Simulation summary

- CoPtGe₃ (cobalt platinum germanide) (Pnma): PBE magnetic moment 0.00 μB per atom
- K2TaNbO6 (Fm-3m): GW (G₀W₀@PBE) theoretical smallest direct gap 2.740 eV
- Hf₂W₂AlC₃ (hafnium tungsten aluminum carbide) (P3̄m1), (0001) plane strained biaxially by -3%: r2SCAN density of states within about 0.4 eV of the Fermi level 0.345 states/eV per atom, energy relative to the unstrained cell 36.31 meV/atom, mean in-plane stress, positive in tension -15.15 GPa
- AsBrZn₂ (R3m), +1.5% shear, axes [0001] and [11̄00]: LDA (remark: without LO-TO splitting) highest zone-center phonon 269 cm⁻¹
- intermetallic LaEuAl₈ (Cmmm): r2SCAN+D3(BJ) density of states within about 0.2 eV of the Fermi level 0.468 states/eV per atom, spin polarisation near the Fermi level 16.98 %, largest spin moment on one atom 6.513 μB
- potassium antimony hexafluoride (KSbF₆) (P4₂/mcm): PBEsol density 3.378 g/cm³, mean distance to the nearest neighbour 1.995 Å, lattice constant a 5.246 Å, lattice constant c 9.818 Å, mean distance from the Sb site to its 6 nearest neighbours 1.908 Å; vs experiment: a = 5.16, c = 10.07 Å (single crystal, single-crystal X-ray diffraction); KSbF6 (cubic, Ia-3): density = 3.457 g/cm³
- Sn₅Ge₃ (tin germanide) (Cm), Cm ordering, 50% unlike pairs: PBEsol volume 30.0 Å³ per atom
- AlH₃S₃ (P2₁2₁2₁): LDA theoretical smallest direct gap 2.604 eV
- ScTi₃C₄ (scandium titanium carbide) (Cmmm), (010) plane strained biaxially by +1.5%: TPSS density of states within about 0.2 eV of the Fermi level 0.276 states/eV per atom
- WTiMo2Te8 (Pmm2): rVV10 density of states within about 0.4 eV of the Fermi level 0.450 states/eV per atom
- CdS₃Se₃Zn₅ (Cm): Stillinger-Weber (force field) lowest optical phonon at the zone centre (negative if imaginary) 82.98 cm⁻¹
- zinc blende aluminium arsenide (F4̄3m), +2.25% biaxial strain in (001), no Poisson relaxation: GW (G₀W₀@PBE) theoretical band gap 1.97 eV; vs experiment: unstrained AlAs (F-43m): band gap = 2.16 eV (298 K)
- zinc blende cadmium(II) telluride (F4̄3m), +1% strain along [001], no Poisson relaxation: PBE (remark: without LO-TO splitting) highest zone-center phonon 143 cm⁻¹; vs experiment: unstrained CdTe (F-43m): highest zone-centre phonon = 141 cm⁻¹ (Raman scattering)
- Ba3Sn2O7 (I4/mmm): r2SCAN volume 15.5 Å³ per atom
- Hf2Ag (Cmmm): SevenNet-l3i5 (machine-learned potential) volume 20.5 Å³ per atom
- intermetallic Nb₂WMo (Pmm2), at 4 gigapascals: PET-MAD-S 1.6 (machine-learned potential) volume 16.5 Å³ per atom